[DFT-r2SCAN] LaInF4 [C2/c]: electron effective mass m* = 0.60 m_0
[optB88-vdW] orthorhombic Ti₂WVSi₄ [Pmm2]: density of states N(E) averaged over approximately EF ± 0.2 eV = 0.570 states/eV per atom
[DFT-PBEsol] cubic TiSiO₄ [F4̄3m]: ΔEf = -2.96 eV per atom
[DFT-PBEsol] tetragonal RuCuSrGe₂ [I4̄m2]: basal-plane resistivity scaling figure of merit (ρ0λ) = 11.69 10⁻¹⁶ Ω m², ρλ along the c-axis = 21.26 10⁻¹⁶ Ω m², νH = 0.291, vL (polycrystal) = 4.364 km s⁻¹, transverse sound velocity vt of the polycrystalline aggregate = 2.370 km s⁻¹, θD from the mean sound velocity = 298.3 K
[DFT-r2SCAN] trigonal Mo₂VS₅Se [P3m1] (remark: doubtful: it includes the strain energy of another functional's geometry): ΔEf = -0.97 eV per atom
[HSE06+D3] tetragonal NOClF₄ [I4cm], under 3 GPa pressure: cell length a = 5.965 Å, crystallographic density Dx = 2.610 g cm⁻³, average nearest-neighbor distance = 1.572 Å
[PBE0] hexagonal IrNaTe₂ [P6₃/mmc], +1.5% biaxial strain parallel to (0001), zero out-of-plane strain (remark: without LO-TO splitting): highest Γ-point phonon frequency = 183 cm-1
[PBEsol+DMFT] tetragonal Ga₂CuIr₂MnTi₂ [P4̄m2]: largest paramagnetic-state d-shell local moment at long times = 0.282 μB, maximum equal-time d-shell moment = 1.921 μB, m*/m_band = 1.177
[r²SCAN-L] cubic SnCoMnTi [F4̄3m], biaxial ε∥ = +3%, (001) plane: density of states N(E) averaged over approximately EF ± 0.2 eV = 0.211 states/eV per atom, mean carrier speed at the Fermi energy = 1.452 10⁵ m/s, elastic strain energy = 25.58 meV atom⁻¹, mean in-plane stress σ∥ (positive = tensile) = 9.525 GPa
[MACE-MPA-0 (machine-learned potential)] tetragonal GaZn₂LiS₄ [I4̄2m]: VRH shear modulus G = 27.88 GPa, aggregate Young's modulus Y (VRH) = 72.28 GPa, single-crystal elastic constant C11 = 81.09 GPa, single-crystal elastic constant C12 = 45.46 GPa, single-crystal elastic constant C13 = 50.08 GPa, single-crystal elastic constant C33 = 79.68 GPa
[PET-OMAD-S (machine-learned potential)] triclinic Cd₅PbTe₂S₄ [P1]: transverse sound velocity vt of the polycrystalline aggregate = 1.345 km s⁻¹, θD from the mean sound velocity = 147.6 K
[DFT-HSE06] monoclinic SnTi₂Ca₂SiO₁₀ [C2], biaxial ε∥ = +2.25%, (010) plane: volume per atom = 12.8 A^3/atom
[DFT (LDA)] cubic AlScO₃ [Pm3̄m] (remark: without LO-TO splitting): highest Γ-point phonon frequency = 906 cm-1
[DFT-r2SCAN] PtPdAgZn [Pmmm]: volume per atom = 15.1 A^3/atom
[DFT-PBEsol] trigonal HgMg₅Se₄Te₂ [P3m1] (remark: without LO-TO splitting): highest Γ-point phonon frequency = 314 cm-1
[DFT-r2SCAN] orthorhombic Al₃PAs₂ [Cmc2₁]: ΔEf = -0.66 eV per atom
[DFT-r2SCAN] H2CdO2 [Cm], +1% biaxial strain in the (001) plane: elastic strain energy = 0.383 meV atom⁻¹, mean in-plane stress σ∥ (positive = tensile) = 0.605 GPa
[DFT (LDA)] NbIrLi [P-62m] (remark: doubtful): density of states N(E) averaged over approximately EF ± 0.2 eV = 0.789 states/eV per atom
[DFT-HSE06] Sc3BC3 [P4/mmm]: calculated VBM–CBM gap = 0.00 eV
[DFT (LDA)] monoclinic Ta₂HfC₂ [C2/m]: density of states N(E) averaged over approximately EF ± 0.4 eV = 0.315 states/eV per atom
[TM] BaScCuTe3 [P21/m] (remark: doubtful: it includes the strain energy of another functional's geometry): ΔEf = -1.19 eV per atom
[WC] AlB2-type HfB₂ [P6/mmm] (remark: without LO-TO splitting): highest Γ-point phonon frequency = 815 cm-1
[optPBE-vdW] tetragonal Al₂ZnTe₄ [P4/nbm]: volume per atom = 30.9 A^3/atom
[MACE-MPA-0 (machine-learned potential)] tetragonal Sn₃CuSr [I4mm] (remark: without LO-TO splitting): highest Γ-point phonon frequency = 178 cm-1
[DFT-r2SCAN] tetragonal ZnPt₂ScLa [I4̄m2], biaxial ε∥ = -1.5%, (001) plane: volume per atom = 20.6 A^3/atom
[DFT-HSE06] rhombohedral Al₃ScN₄ [R3m], biaxial ε∥ = +1.5%, (0001) plane: calculated VBM–CBM gap = 4.20 eV
[PET-OMat-S (machine-learned potential)] cubic Cu₇Co [Fm3̄m] (remark: not the ground state): volume per atom = 11.7 A^3/atom
[r²SCAN-L] hexagonal Ga₃NiPt₂Zr₃ [P6̄2m] (remark: doubtful: it includes the strain energy of another functional's geometry): ΔEf = -0.87 eV per atom
[MACE-MPA-0 (machine-learned potential)] RbKAgAs [P21/m]: ΔEf = -0.38 eV per atom
[DFT-HSE06] tetragonal CoSi₂ [P4/mmm]: calculated VBM–CBM gap = 0.00 eV
[PET-OMat-S (machine-learned potential)] trigonal Al₃NAs₂ [P3m1]: volume per atom = 18.8 A^3/atom
[DFT-PBEsol] monoclinic GeO₂ [C2/c]: one-third of the trace of the high-frequency dielectric tensor = 3.213, n∞ (orientational average) = 1.792; vs expt.: GeO2 (P42/mnm): electronic permittivity = 4.4 (along c); GeO2 (quartz, P3121): refractive index = 1.735